{"compound": "In4S3Se3", "space_group": "Cm", "system": "neutral In vacancy (site 1 of 4), 30-atom cell", "method": "r2SCAN", "remark": "doubtful", "calculated largest energy gap near the Fermi level [eV]": 0.738}
{"compound": "KBO2 (potassium metaborate)", "space_group": "R-3c, rhombohedral", "method": "HSE06", "calculated largest energy gap near the Fermi level [eV]": 5.820, "calculated electronic gap between occupied and empty levels [eV]": 5.820}
{"compound": "CTAS (Ca3Al3Si2TaO14)", "system": "Ge incorporated on the Al sublattice, 1 in 9", "method": "RS-DDH", "calculated largest energy gap near the Fermi level [eV]": 4.039, "calculated electronic gap between occupied and empty levels [eV]": 2.831, "net spin magnetisation per cell [Bohr magnetons]": 1, "highest spin magnetic moment among all atomic sites [Bohr magnetons]": 0.326}
{"compound": "Ba6ZrS8", "space_group": "Fm-3m, cubic", "method": "PBEsol", "calculated largest energy gap near the Fermi level [eV]": 2.110, "calculated electronic gap between occupied and empty levels [eV]": 2.110}
{"compound": "BS2 (boron disulfide)", "space_group": "P2_1/c, monoclinic", "method": "r²SCAN+D4", "calculated largest energy gap near the Fermi level [eV]": 2.667, "calculated electronic gap between occupied and empty levels [eV]": 2.667}
{"compound": "RbAgO2", "space_group": "C2/c, monoclinic", "system": "N incorporated on the O sublattice, 1 in 16", "method": "r²SCAN+D4", "calculated largest energy gap near the Fermi level [eV]": 1.633, "calculated electronic gap between occupied and empty levels [eV]": 1.633}
{"compound": "BeSiP2", "space_group": "I-42d", "system": "N substituting for P, 1 in 32", "method": "PBEsol", "remark": "doubtful: the cell isn't fully relaxed", "calculated largest energy gap near the Fermi level [eV]": 0.950, "calculated electronic gap between occupied and empty levels [eV]": 0.950}
{"compound": "CdHgGeSe4", "space_group": "I-4", "system": "neutral Hg vacancy, 35-atom cell", "method": "B3LYP", "remark": "doubtful", "calculated largest energy gap near the Fermi level [eV]": 1.379}
{"compound": "spinel magnesium orthosilicate", "system": "Pt incorporated on the Mg sublattice, 1 in 16", "method": "HISS", "calculated largest energy gap near the Fermi level [eV]": 4.275, "calculated electronic gap between occupied and empty levels [eV]": 4.275, "net spin magnetisation per cell [Bohr magnetons]": 2, "highest spin magnetic moment among all atomic sites [Bohr magnetons]": 1.394, "measured": "undoped Mg2SiO4 (forsterite, Pnma): band gap 7.8 eV"}
{"compound": "Mg2Cd4Se3Te3", "space_group": "Cm, monoclinic", "method": "HSE06", "calculated largest energy gap near the Fermi level [eV]": 1.496, "calculated electronic gap between occupied and empty levels [eV]": 1.496}
{"compound": "spinel zinc gallate", "space_group": "Fd-3m, cubic", "system": "Hf incorporated on the Ga sublattice, 1 in 8", "method": "PBEsol", "calculated largest energy gap near the Fermi level [eV]": 2.308, "calculated electronic gap between occupied and empty levels [eV]": 0.000}
{"compound": "Ga5AlAs2Sb4", "space_group": "Pmm2, orthorhombic", "system": "Sn incorporated on the Sb sublattice (site 4 of 4), 1 in 8", "method": "r2SCAN", "calculated largest energy gap near the Fermi level [eV]": 0.290, "calculated electronic gap between occupied and empty levels [eV]": 0.000}
{"compound": "KH3Cu2S2O10", "space_group": "C2/m, monoclinic", "system": "neutral interstitial S, 36-atom cell", "method": "HSE06", "remark": "doubtful", "calculated largest energy gap near the Fermi level [eV]": 2.196}
{"compound": "orthorhombic barium disilicide", "space_group": "Pnma, orthorhombic", "method": "rSCAN", "calculated largest energy gap near the Fermi level [eV]": 0.991, "calculated electronic gap between occupied and empty levels [eV]": 0.991, "measured": "band gap 1.3 eV (orthorhombic, BaSi2 type, 300 K, indirect; one of two listed values)"}
{"compound": "CaNiO3", "space_group": "R-3c, rhombohedral", "system": "Na incorporated on the Ca sublattice, 1 in 8", "method": "HSE06", "calculated largest energy gap near the Fermi level [eV]": 0.316, "calculated electronic gap between occupied and empty levels [eV]": 0.000}
{"compound": "ordered GaP0.75As0.25", "space_group": "Pm, monoclinic", "method": "PBEsol", "calculated largest energy gap near the Fermi level [eV]": 1.288, "calculated electronic gap between occupied and empty levels [eV]": 1.288, "measured": "GaP0.75As0.25 (alloy, F-43m): band gap 2.12 eV (300 K, indirect, single-crystal epitaxial film, optical measurement)"}
{"compound": "AlSeI", "space_group": "C2/m, monoclinic", "method": "AK13", "calculated largest energy gap near the Fermi level [eV]": 2.861, "calculated electronic gap between occupied and empty levels [eV]": 2.861}
{"compound": "Sr2ZrMnO6", "space_group": "Fm-3m, cubic", "system": "La incorporated on the Sr sublattice, 1 in 8", "method": "PBEsol", "remark": "not the ground state", "calculated largest energy gap near the Fermi level [eV]": 1.112, "calculated electronic gap between occupied and empty levels [eV]": 0.000}
{"compound": "Ga5AlPAs5", "space_group": "Cm", "method": "HSE06", "calculated largest energy gap near the Fermi level [eV]": 1.708, "calculated electronic gap between occupied and empty levels [eV]": 1.708}
{"compound": "ordered Mg0.625Zn0.375O", "space_group": "F222, orthorhombic", "system": "neutral O vacancy (site 1 of 3), 32-atom cell", "method": "HSE06", "calculated largest energy gap near the Fermi level [eV]": 3.334, "calculated electronic gap between occupied and empty levels [eV]": 3.334}
{"compound": "Ga7AlSe7S", "space_group": "P3m1", "system": "Ge substituting for Ga (site 4 of 7), 1 in 21", "method": "B1WC", "remark": "doubtful", "calculated largest energy gap near the Fermi level [eV]": 0.453, "net spin magnetisation per cell [Bohr magnetons]": 1}
{"compound": "Ag2SiSeTe2", "space_group": "Cm, monoclinic", "method": "optB88-vdW", "calculated largest energy gap near the Fermi level [eV]": 0.300, "calculated electronic gap between occupied and empty levels [eV]": 0.300}
{"compound": "ordered Ga0.625Al0.375N", "space_group": "R3m, rhombohedral", "system": "Eu incorporated on the Al sublattice (site 2 of 3), 11.1% Eu", "method": "HSE06", "remark": "doubtful", "calculated largest energy gap near the Fermi level [eV]": 2.511}
{"compound": "ScGaO3", "space_group": "R3, rhombohedral", "system": "neutral interstitial Sc, 40-atom cell", "method": "PBEsol", "calculated largest energy gap near the Fermi level [eV]": 2.128, "calculated electronic gap between occupied and empty levels [eV]": 0.000}
{"compound": "beta-magnesium molybdate", "system": "Bi incorporated on the Mo sublattice (site 1 of 2), 1 in 4", "method": "HSE06", "calculated largest energy gap near the Fermi level [eV]": 2.139, "calculated electronic gap between occupied and empty levels [eV]": 1.099, "net spin magnetisation per cell [Bohr magnetons]": 1, "highest spin magnetic moment among all atomic sites [Bohr magnetons]": 0.465, "measured": "undoped MgMoO4 (C2/m): band gap 4.97 eV (single crystal, optical absorption edge)"}
{"compound": "double perovskite MgLa2GeO6", "system": "Mo incorporated on the Mg sublattice, 1 in 4", "method": "HSE06", "calculated largest energy gap near the Fermi level [eV]": 2.849, "calculated electronic gap between occupied and empty levels [eV]": 1.963, "net spin magnetisation per cell [Bohr magnetons]": 2, "highest spin magnetic moment among all atomic sites [Bohr magnetons]": 1.269}
{"compound": "Rb4CuSi2O7", "space_group": "P-1", "system": "neutral Rb vacancy (11-fold site), 28-atom cell", "method": "DD-RSH-CAM", "remark": "doubtful: the run may have ended in a false, metastable or unconverged electronic or spin state", "calculated largest energy gap near the Fermi level [eV]": 4.538, "calculated electronic gap between occupied and empty levels [eV]": 0.000}
{"compound": "ZnSiPAs", "space_group": "I2_12_12_1, orthorhombic", "system": "Te incorporated on the P sublattice, 1 in 8", "method": "HSE06", "calculated largest energy gap near the Fermi level [eV]": 1.628, "calculated electronic gap between occupied and empty levels [eV]": 0.000}
{"compound": "ordered Mg0.375Cd0.25Zn0.375S", "space_group": "Pm, monoclinic", "system": "Ga incorporated on the Mg sublattice (site 3 of 3), 1 in 6", "method": "HSE06", "remark": "doubtful", "calculated largest energy gap near the Fermi level [eV]": 2.084, "net spin magnetisation per cell [Bohr magnetons]": 0.250, "highest spin magnetic moment among all atomic sites [Bohr magnetons]": 0.082}
{"compound": "Na2Ti6O13", "space_group": "C2/m", "system": "neutral O vacancy (site 2 of 7), 42-atom cell", "method": "DD-PBE0", "calculated largest energy gap near the Fermi level [eV]": 3.139, "net spin magnetisation per cell [Bohr magnetons]": 2, "highest spin magnetic moment among all atomic sites [Bohr magnetons]": 0.439, "measured": "undoped Na2Ti6O13 (C2/m): band gap 3.5 eV (powder)"}
{"compound": "Ba2YB2O6Cl", "space_group": "P21/m", "system": "Sr substituting for Y, 1 in 4", "method": "HSEsol", "calculated largest energy gap near the Fermi level [eV]": 5.193, "calculated electronic gap between occupied and empty levels [eV]": 0.227, "net spin magnetisation per cell [Bohr magnetons]": 1, "highest spin magnetic moment among all atomic sites [Bohr magnetons]": 0.105}
{"compound": "γ-indium monoselenide", "system": "Al incorporated on the In sublattice (site 2 of 2), 25% Al", "method": "TPSSh", "calculated largest energy gap near the Fermi level [eV]": 1.521, "calculated electronic gap between occupied and empty levels [eV]": 1.521, "measured": "undoped InSe (rhombohedral, R3m): band gap 1.32 eV (indirect)"}